* CdSe (P3221): HSE06@PBE calculated min. direct gap 1.159 eV; vs measured: CdSe (α, P63mc): band gap = 1.74 eV (298 K)
* ordered CdS0.5Se0.5 (P3m1): DFT-PBEsol calculated min. direct gap 0.622 eV
* alpha-Si3N4, +1.5% uniaxial strain along [1-100]: HSE06@PBE calculated min. direct gap 6.039 eV; vs measured: unstrained Si3N4 (P31c): optical gap = 5.6 eV (powder, diffuse reflectance edge)
* ordered Hf0.75Zr0.25O2 (Pm-3m): DFT-PBEsol calculated min. direct gap 3.429 eV
* PbZrO3 (Amm2), +0.8% biaxial strain in the (001) plane: HSE06@PBE calculated min. direct gap 3.938 eV
* SnGeO2 (P4/nmm), -1.5% biaxial strain in the (001) plane: HSE06@PBE calculated min. direct gap 2.769 eV
* Ta2Mo2O11 (R-3m): HSE06@PBE calculated min. direct gap 4.365 eV
* huntite-type LaSc3B4O12, -1% uniaxial strain along [1-100]: WC calculated min. direct gap 4.333 eV